With GGA-PBEsol, we obtain for ordered SnS0.25Se0.75 (P4/mmm, tetragonal) (lattice fixed to that of Ge4SSe3) a calculated band-gap energy of 0.00 eV. When unstrained SnS0.25Se0.75 (alloy, Pnma) is measured, the band gap is 0.99 eV (77 K).
Calculations on In3AlP3As (P3m1, trigonal) with HSE yield a calculated band-gap energy of 1.41 eV.
With DFT-LDA, we obtain for ZnLiAl (P4mm, tetragonal) (lattice fixed to that of ZnGaAl) a calculated band-gap energy of 0.00 eV.
Calculations on MgAl2ZrO6 (R32, rhombohedral) with GGA-PBE yield a calculated band-gap energy of 3.74 eV.
Calculations on Zn2SnSiO6 (P21/c) with HSE06@PBE yield a calculated band-gap energy of 4.09 eV.
Calculations on AlGaO3 (R3c, rhombohedral) with HSE06@PBE yield a calculated band-gap energy of 5.31 eV. When AlGaO3 (alloy, R-3c) is measured, the band gap is 6.45 eV (film, XPS energy-loss onset).
With LDA+U, we obtain for Sr2HfZrO6 (I4/m, tetragonal) a calculated band-gap energy of 3.65 eV.
With mBJ, we obtain for Zr3Si3N8 (R3, rhombohedral) a calculated band-gap energy of 3.20 eV.
Calculations on ZrBr (R-3m, rhombohedral) (lattice fixed to that of ZrCl) with PBE+D3(BJ) yield a calculated band-gap energy of 0.00 eV.
Calculations on CaMg2Sb2 (P-3m1, trigonal) ((10-10) in-plane biaxial strain of +2.4%, no out-of-plane cell relaxation) with PBE0@PBE yield a calculated band-gap energy of 1.94 eV.
Calculations on ordered Hf0.25Ti0.75S2 (P-4m2, tetragonal) with PBE0 yield a calculated band-gap energy of 1.55 eV.
Calculations on Se (Pm-3m, cubic) ((001) plane strained biaxially by +1.2%) with GGA-PBE yield a calculated band-gap energy of 0.00 eV. Measurements on unstrained Se (P3121) find a band gap of 1.81 eV.
With GGA-PBE, we obtain for ScSbO4 (Cmmm) (+1.8% shear strain between [001] and [010]) a calculated band-gap energy of 1.43 eV.
Calculations on Zn2SSe (P3m1) with DFT-LDA yield a calculated band-gap energy of 1.34 eV.
With GGA-PBE, we obtain for fcc Pt ((001) plane strained biaxially by -0.8%) a calculated band-gap energy of 0.00 eV. In the lab, unstrained Pt (Fm-3m) shows a band gap of 0 eV (a metal, no gap).
With HSE, we obtain for Ge2Si (Pmn21) a calculated band-gap energy of 1.06 eV.
Calculations on NbW5 (Cmmm, orthorhombic) with DFT-LDA yield a calculated band-gap energy of 0.00 eV.
Calculations on RbGa3 (I-4m2, tetragonal) with GGA-PBE yield a calculated band-gap energy of 0.17 eV.
Calculations on a free-standing 2D crystal of SnO2 (lattice fixed to that of PtO2) with HSE yield a calculated band-gap energy of 4.84 eV.
Calculations on rutile TiO2 (P42/mnm, tetragonal) (-1.2% uniaxial strain parallel to [001]) with HSEsol yield a calculated band-gap energy of 3.30 eV. When unstrained TiO2 (rutile, P42/mnm) is measured, the band gap is 3.0 eV (bulk).
Calculations on Fe6CoPt (P4/mmm) (-3.6% uniaxial strain along [110], other dimensions held) with GGA-PBE yield a calculated band-gap energy of 0.00 eV.
Calculations on ordered Sn0.1875Si0.3125Ge0.5 (Cm, monoclinic) (50% unlike-species pairs, Cm ordering) with revTPSS (remark: doubtful: so small a gap may close between the k-points) yield a calculated band-gap energy of 0.09 eV.
Calculations on Mg2SiO4 (P-3m1, trigonal) (+1% uniaxial strain parallel to [0001]) with HSE06@PBE yield a calculated band-gap energy of 6.53 eV. Experiment gives unstrained Mg2SiO4 (forsterite, Pnma) an optical gap of 7.5 eV (single crystal, onset of absorption, possibly excitonic, band gap may be higher, optical transmission).
With revPBE, we obtain for ordered Hf0.5Ti0.5O2 (P4/mmm, tetragonal) (lattice fixed to that of HfZrO4) a calculated band-gap energy of 1.30 eV. Experiment gives Hf0.5Ti0.5O2 (orthorhombic, Pbcn) an optical gap of 3.42 eV (film, annealed, indirect allowed transition, XPS Hf:Ti 0.38:0.62, optical absorption).
Calculations on Ca3SiO (Imma, orthorhombic) with TPSS (remark: doubtful: the gap is so narrow that the bands may be crossed or inverted) yield a calculated band-gap energy of 0.13 eV. Experimentally, it has a band gap of 0.87 eV (powder, diffuse reflectance).
Calculations on La2BiAlO6 (P-6m2, hexagonal) with PBEsol0 yield a calculated band-gap energy of 3.86 eV.
Calculations on Ga4Se3S (P3m1) (+5.4% shear strain between [11-20] and [0001]) with optB88-vdW yield a calculated band-gap energy of 0.79 eV.
Calculations on In3AlP2As2 (Cm, monoclinic) with PW91 yield a calculated band-gap energy of 0.61 eV.
Calculations on cuprite (Cu2O) ((111) plane strained biaxially by +2.4%) with GW (G0W0@LDA) yield a calculated band-gap energy of 1.23 eV. In experiments on unstrained Cu2O (Pn-3m), the band gap is 2.2 eV (0 K).
Calculations on CsCl-type AlCo with LDA+SOC yield a calculated band-gap energy of 0.00 eV. Experimentally, AlCo (Pm-3m) has a band gap of 0 eV (metallic, no gap).
Calculations on NaZnP (P4/nmm, tetragonal) (-3% uniaxial strain parallel to [001]) with r²SCAN yield a calculated band-gap energy of 1.13 eV.
Calculations on Mn3ZnN (Pm-3m) with PW91 yield a calculated band-gap energy of 0.00 eV.